Simulation summary

compound	symmetry	system	functional	remark	result	lab value
monoclinic CdHg₂S₂Se	C2	-	PBEsol	-	reciprocal of the direction-averaged inverse hole effective mass 0.680 mₑ; arithmetic mean of the Voigt and Reuss shear moduli 14.93 GPa; isotropic Young's modulus in the Voigt–Reuss–Hill (VRH) scheme 38.36 GPa; isotropic Poisson ratio (VRH) 0.284; polycrystalline longitudinal sound velocity 2.536 km s⁻¹	-
cubic CSiY₃	Pm3̄m	lattice fixed to that of Sc₃SiC	r2SCAN	-	DOS near E_F (about ±0.2 eV) 0.306 states/eV per atom	-
ε-InSe	P6̄m2	uniaxially strained by +1.6% along [0001]	HSE06+D3	without LO-TO splitting	highest optical phonon frequency at Γ 230 cm^-1	unstrained InSe (P-6m2): highest zone-centre phonon 226 cm⁻¹ (Raman scattering)
Be3Hg2ZnS6	P3m1	-3.6% biaxial strain in the (0001) plane	sX-LDA	-	computed band gap 0.39 eV	-
Nb4N5	I4/m	+1.6% biaxial strain in the (001) plane, other dimensions held	r2SCAN	-	frequency of the lowest Γ-point optical mode (negative values denote imaginary frequencies) 98.93 cm^-1	-
tetragonal LaPd₂Zr	P4/mmm	-	r2SCAN	-	crystallographic density D_x 8.533 g/cm³; average nearest-neighbor distance ⟨d_NN⟩ 2.939 Å; unit-cell edge length a 3.402 Å; c 7.446 Å; Zr-site bond length averaged over the 8 nearest neighbours 2.820 Å	-
monoclinic MgO₈P₂Sn	C2/m	-1% (100) biaxial strain	r2SCAN+D3(BJ)	-	computed direct band gap 3.871 eV	-
monoclinic Mg₃STe₂	Cc	+1.5% equibiaxial strain in (001), other strain components zero	PBEsol	-	E_strained − E_unstrained 3.904 meV atom⁻¹; avg. in-plane stress (+ = tension) 1.385 GPa	-
rhombohedral As₂BeK₃Rb	R3m	-	r2SCAN	-	frequency of the lowest Γ-point optical mode (negative values denote imaginary frequencies) 40.28 cm^-1; ⟨ε_∞⟩ 4.221; isotropically averaged refractive index n(λ → ∞) 2.054	-
tetragonal BrCl₃CsMgRb	I4mm	+2% (001) biaxial strain	HSE06	-	frequency of the lowest Γ-point optical mode (negative values denote imaginary frequencies) 44.52 cm^-1	-
tetragonal GaLa₂Zn	P4/mmm	-	r2SCAN	-	crystallographic density D_x 6.413 g/cm³; average nearest-neighbor distance ⟨d_NN⟩ 3.254 Å; unit-cell edge length a 3.743 Å; c 7.630 Å; Zn-site bond length averaged over the 8 nearest neighbours 3.280 Å	-
trigonal As₂Se₃	P3̄m1	-	rev-vdW-DF2	-	computed direct band gap 0.412 eV	As2Se3 (phase not stated): smallest direct gap 2.2 eV (single crystal, optical absorption and photoconduction)
tetragonal Al₂CaTe₄	P4/nbm	+1% equibiaxial strain in (001), other strain components zero	PBEsol	-	E_strained − E_unstrained 1.216 meV atom⁻¹; avg. in-plane stress (+ = tension) 0.628 GPa	-
MnP-type PdSi	Pnma	-3% (001) biaxial strain	HSE06	-	V/N 14.2 A^3/atom	unstrained PdSi (Pnma): volume 14.65 Å³/atom (diffraction)
cubic AlAuZr	F4̄3m	-1% (001) biaxial strain	PET-OMat-S (machine-learned potential)	-	E_strained − E_unstrained 2.261 meV atom⁻¹; avg. in-plane stress (+ = tension) -1.711 GPa	-
orthorhombic ordered Hf₀.₂₅Zr₀.₂₅Ti₀.₅TaGe	Amm2	at a pressure of 16 GPa	r2SCAN	-	V/N 16.3 A^3/atom	-
YNiAl5	P4/mmm	-	PBEsol	without LO-TO splitting	highest optical phonon frequency at Γ 376 cm^-1	-
rock-salt ZrN	Fm-3m	-1.6% biaxial strain in the (111) plane	MACE-MPA-0 (machine-learned potential)	-	frequency of the lowest Γ-point optical mode (negative values denote imaginary frequencies) 425.0 cm^-1	-
tetragonal ordered Ba₀.₂₅Sr₀.₇₅SnO₃	P4/mmm	-	GW (G₀W₀@r2SCAN)	-	computed direct band gap 4.045 eV	-
tetragonal AlLa₂OSr	P4/mmm	-	r2SCAN	-	V/N 26.1 A^3/atom	-
rhombohedral ordered Hg₀.₂₅Cd₀.₇₅S₀.₇₅Se₀.₂₅	R3m	lattice fixed to that of HgZn₃S₃Se	HSE06	-	computed band gap 1.49 eV	-
Ti4GaB2S	P-6m2	-	AM05	-	formation enthalpy -0.77 eV/atom	-
monoclinic ordered CaSe₀.₂S₀.₆Te₀.₂	Cm	-	PET-MAD-S 1.6 (machine-learned potential)	-	formation enthalpy -2.30 eV/atom	-
Ge5S3Se2	R-3m	-	r2SCAN	-	elastic stiffness constant C44 67.32 GPa; isotropic Poisson ratio (VRH) 0.201; polycrystalline longitudinal sound velocity 5.136 km s⁻¹; polycrystalline shear wave velocity 3.143 km s⁻¹; elastic Debye temperature θ_D 376.6 K	-